Simulation summary

| Formula | Symmetry | Functional | Remark | Calculated band gap [eV] | measured |
|---|---|---|---|---|---|
| ZrTa₃B₄ | Pmm2, No. 25 | r2SCAN | - | 0.0 | - |
| Bi₂₄PdSb₇S₄₈ | P1, No. 1 | HSE06 | - | 1.3 | - |
| NdSc3Hf4O14 | R-3m | GW (G0W0@r2SCAN) | 4f levels left out | 4.6 | - |
| InSb7(PO4)8 | Cm | an optimally tuned hybrid with spin-orbit coupling | - | 5.2 | - |
| NaAlO₂ | Pna2₁, No. 33 | DD-RSH-CAM | - | 8.5 | - |
| Ba4Sn3O10 | Cmce | DD-r2SCANH with spin-orbit coupling | - | 6.0 | - |
| Cu5Ge | R32 | PBEsol | - | 0.0 | - |
| NaBaBO₃ | C2/m, No. 12 | HSE06 | - | 5.5 | - |
| Ti₈NbV₁₅O₅₆ | R3, No. 146 | HSE06 | - | 3.5 | - |
| Cu2HgSnSeS3 | Cm | HSE06+D3 | - | 0.8 | - |
| Y₂InSe | Cmcm, No. 63 | HSE06 | - | 0.0 | - |
| Cu₂GeTeS₂ | Imm2, No. 44 | DD-r2SCANH with spin-orbit coupling | - | 0.8 | - |
| DyBiBr6 | C2 | HSE06 | 4f levels left out | 4.4 | - |
| Cd₅Se₄S | Cmc2₁, No. 36 | r2SCAN+rVV10 | - | 1.2 | - |
| MgSnP₂ | I4̄2d, No. 122 | DD-RSH-CAM with spin-orbit coupling | - | 2.2 | - |
| BiAsSe₃ | Pnma, No. 62 | HSE06 | - | 1.5 | - |
| MgCdSi₂As₄ | I4̄, No. 82 | HSE06 | - | 1.9 | - |
| In7AlSb8 | F-43m | HSE06 | - | 0.5 | - |
| FeSbSe | P2₁/c, No. 14 | HSE06 | - | 1.2 | - |
| CaLaAlO4 | Cmcm | HSE06 | - | 4.8 | - |
| β-HfNBr | - | HSE06 | - | 2.8 | - |
| Zn₃₅NbO₃₆ | Cm, No. 8 | HSE06 | - | 0.0 | - |
| Ni₂Mn₃O₈ | R3̄m, No. 166 | r2SCAN+U | - | 1.9 | - |
| PrAsO₄ | I4₁/a, No. 88 | HSE06 | 4f levels left out | 6.2 | - |
| Sr₂CuGaO₃S | P4/nmm, No. 129 | HSE06 | - | 2.0 | band gap = 2.43 eV (powder, diffuse reflectance) |
| Mg₂Ge₃O₈ | P6₃mc, No. 186 | r2SCAN+rVV10 | - | 3.6 | - |
| K₂TeO₃ | P3̄, No. 147 | HSE06 | - | 4.8 | - |
| LiNb₂S₄ | P3̄m1, No. 164 | r2SCAN | - | 0.0 | - |
| CsCr5S8 | C2/m | r2SCAN | - | 1.3 | - |
| Ba23Sr8PdO32 | P4/mmm | r2SCAN0 | - | 3.5 | - |
| Sr₇CuRu₈F₄₈ | P1, No. 1 | HSE06 | - | 2.1 | - |
| PtZn₂Al | P6₃/mmc, No. 194 | r2SCAN | - | 0.0 | - |